Calculated properties

[r²SCAN] hexagonal BaNb10SiO19 [P63]: compression modulus = 181 GPa
[r²SCAN+SOC] Li2MnI4 [I-42m]: magnetocrystalline anisotropy constant = 0.25 MJ/m³, magnetic anisotropy ΔE = 0.39 meV per magnetic atom
[r²SCAN+rVV10] monoclinic InSI [P21/c]: magnitude of e²qQ/h at the S site = 13.6 MHz, max. NQR freq. (S) = 7.11 MHz, I-site Vzz = 44.5 ×10²¹ V/m², I-site field-gradient asymmetry parameter = 0.47, magnitude of e²qQ/h at the I site = 741 MHz, max. NQR freq. (I) = 214 MHz
[r²SCAN] cubic MgZn4Ge [F-43m]: Zn 3d partial density of states at the Fermi level per eV per Zn atom = 0.013, Ge 4s partial density of states at the Fermi level per eV per Ge atom = 0.043, Ge 4p partial density of states at the Fermi level per eV per Ge atom = 0.52
[r²SCAN] tetragonal HfPt5Al [P4/mmm]: shear modulus = 95.7 GPa, modulus of elasticity = 250 GPa, ν = 0.31, crystallographic density Dx = 17.4 g/cm^3, bulk modulus B = 215 GPa, AU = 0.24
[r²SCAN] HfNbNiSi2 [C2/m]: elastic stiffness constant C46 = 14.7 GPa
[r²SCAN] rhombohedral Zn3FeCr8Se16 [R3m]: electron density-of-states effective mass = 0.66 m0, effective density of states for electrons at room temperature = 1.3e+19 cm^-3, energy difference from the first conduction band to the next with the same spin = 0.04 eV, absolute energy difference between the majority- and minority-spin conduction band edges = 0.09 eV, hole effective mass mh* = 3.4 m0, hole density-of-states effective mass = 2.2 m0
[r²SCAN+rVV10] monoclinic V3MoSe8 [Pm]: Mo-site Vzz = -8.88 ×10²¹ V/m², Mo-site field-gradient asymmetry parameter = 0.55, magnitude of e²qQ/h at the Mo site = 4.72 MHz, max. NQR freq. (Mo) = 1.35 MHz
[r²SCAN shifted to the HSE06 gap] monoclinic Na2Au2P2S6 [C2]: n∞ = 2.38, electronic dielectric constant = 5.67, real part of the complex refractive index at 589 nm = 2.54, optical anisotropy Δn in the long-wavelength limit = 0.133, optical anisotropy Δn (589 nm) = 0.233, Abbe number = 9.0
[r²SCAN+U] rhombohedral FeScF6 [R-3]: mean Bader effective charge QB of Fe = 2.19 e, mean Bader effective charge QB of Sc = 2.29 e, mean Bader effective charge QB of F = -0.75 e
[r²SCAN] monoclinic Zr5TiIr6 [C2/m]: σ_abs/V for a small spherical nanoparticle in water at λ = 400–700 nm = 10 μm²/μm³, σ_abs/V for a small spherical nanoparticle in water at λ = 700–1350 nm = 4.4 μm²/μm³
[HSE] orthorhombic LiScVO4 [Imma]: calculated energy band gap = 2.62 eV
[HSE] cubic Li2ZnGe [F-43m]: calculated minimum direct band gap = 1.31 eV, calculated band gap with SOC = 0.29 eV
[r²SCAN] tetragonal YZn4 [I4/mmm]: real permittivity ε′ at 633 nm = -7.8, dielectric loss factor ε″ at 633 nm wavelength = 7.5
[r²SCAN] orthorhombic V2NiPt3 [Cmmm]: unscreened plasma frequency = 2.90 eV, Fermi velocity vF (rms) = 2.23 ×10⁵ m/s, λ × ρ0 = 14.9 ×10⁻¹⁶ Ω m², lowest plasma frequency ωp = 2.66 eV, ωp,max = 3.21 eV, electrical resistivity times electron mean free path (ρ·λ) for transport along the best axis = 12.8 ×10⁻¹⁶ Ω m²
[r²SCAN+rVV10] orthorhombic La5C2Br9 [Pnma]: V/N = 28.9 Å³ per atom; vs observed: volume = 28.99 Å³/atom (293 K, diffraction)
[r²SCAN+rVV10] CsHg3Cl7 [C2/m]: conduction-band effective mass at 14° from [10−1] = 0.32 m0, conduction-band effective mass along b = 0.64 m0, conduction-band effective mass at 2° from [101] = 0.89 m0
[r²SCAN] YIr2Al9 [I41/amd]: R at λ = 450 nm = 56 %, R at λ = 550 nm = 60 %, R at λ = 633 nm = 59 %, R at λ = 650 nm = 58 %
[r²SCAN] monoclinic TaNb2Pd8 [C2/m]: bare intraband plasma frequency ħω_p = 2.92 eV, minimum Drude plasma frequency over polarization directions = 2.36 eV, lowest plasmon energy = 10.04 eV, solar absorptance of an opaque sample = 42 %, daylight transmittance of a 10 nm film = 16 %, hyperbolic window width = 0.00 eV
[HSE] rhombohedral K3Ag3P2 [R-3m]: calculated minimum direct band gap = 1.73 eV, calculated band gap with SOC = 1.70 eV
[r²SCAN] monoclinic KEuAsO4 [P21/m]: energy above hull (E_hull) = 96 meV atom⁻¹, atomisation energy per atom = 4.66 eV per atom, crystallographic density Dx = 4.49 g/cm^3
[r²SCAN+U shifted to the HSE06 gap] monoclinic Sr2NiV11O22 [Pm]: index of refraction at 589 nm along a principal axis tilted 7° from a = 2.52, nb(589 nm) = 2.69, refractive index at 589 nm nearly normal to the ab plane = 3.25
[r²SCAN+rVV10] orthorhombic Hf4Bi3S [Pmmn]: DOS at EF = 0.39 per eV per atom
[r²SCAN] Pr2Zr2O5Se2 [I4/mmm]: me* (∥ ab) = 0.52 m0
[r²SCAN+rVV10] Ba7B4Se13 [C2/c]: n(Ba 5p) per atom summed over filled states = 6.0, barium 5p band centre (filled states only, valence band top at zero) = -12.19 eV, n(B 2p) per atom summed over filled states = 2.3, n(Se 4p) per atom summed over filled states = 4.9, selenium 4p band centre (filled states only, valence band top at zero) = -1.68 eV
[r²SCAN] hexagonal Zr5AuSb3 [P63/mcm]: density of states at the Fermi level with spin-orbit coupling = 0.40 per eV per atom
[r²SCAN] tetragonal ZrPd6Au2 [P42/mnm]: Zr 4d partial density of states at the Fermi level per eV per Zr atom = 0.41, Pd 4d partial density of states at the Fermi level per eV per Pd atom = 0.30, Au 5d partial density of states at the Fermi level per eV per Au atom = 0.10
[r²SCAN] orthorhombic La2Ni2ZnGa3 [Cmmm]: La 5d partial density of states at the Fermi level per eV per La atom = 0.90, La 4f partial density of states at the Fermi level per eV per La atom = 0.090, Ni 3d partial density of states at the Fermi level per eV per Ni atom = 0.53, Zn 3d partial density of states at the Fermi level per eV per Zn atom = 0.010, Ga 4s partial density of states at the Fermi level per eV per Ga atom = 0.016, Ga 4p partial density of states at the Fermi level per eV per Ga atom = 0.60
[r²SCAN] Y2NiIr3P4 [P-4m2]: R at λ = 450 nm = 40 %, R at λ = 550 nm = 38 %, R at λ = 633 nm = 44 %, R at λ = 650 nm = 45 %
[r²SCAN+rVV10] hexagonal Cs3In2Br9 [P63/mmc]: V/N = 34.8 Å³ per atom
[HSE] orthorhombic ZnMnO3 [Pnma]: calculated minimum direct band gap = 2.26 eV
[r²SCAN+rVV10] CmSbSe [P4/nmm]: average Bader volume of Cm = 20.4 Å^3, mean Sb Bader volume = 28.1 Å^3, mean Se Bader volume = 29.3 Å^3